vdW-DF2 gives triclinic C46H26Br6N8O12 in P-1 (under 2 GPa) a calculated band gap of 1.19 eV.
PBEsol predicts that orthorhombic BaSrMgS2I2 in Cmmm has an energy relative to the I4mm order of -0.366 meV/atom.
r2SCAN predicts that orthorhombic MgSc3Rh3Zn2 in Amm2 has a density of states within about 0.2 eV of the Fermi level of 0.584 states/eV per atom.
PBEsol gives hexagonal NaLaNiCuAs2 in P-6m2 (-0.8% biaxial strain parallel to (0001)) a calculated band gap of 0.00 eV.
PBEsol gives D022 VPt3 in I4/mmm (spins ferromagnetic) a net magnetic moment of 0.12 μB/atom. In experiments on VPt3 (I4/mmm), the saturation moment per atom is 0.025 μB (4.2 K, high-field magnetization to 150 kOe).
r2SCAN gives monoclinic LiLa2RuO6 in C2/m (-1.2% biaxial strain parallel to (001)) a volume of 11.9 Å³/atom. Experiment gives unstrained LiLa2RuO6 (P21/c) a volume of 12.20 Å³/atom (diffraction).
PBEsol+DMFT gives FeB-type MnB (-0.75% uniaxial deformation along [010]) a largest lasting moment of a d shell in the paramagnet of 1.103 μB, a largest instantaneous moment of a d shell of 2.162 μB and a mass enhancement of the quasiparticles of 2.708.
PBEsol gives tetragonal ScAuSn5 in P4/mmm (remark: without LO-TO splitting) a highest zone-center phonon frequency of 169 cm-1.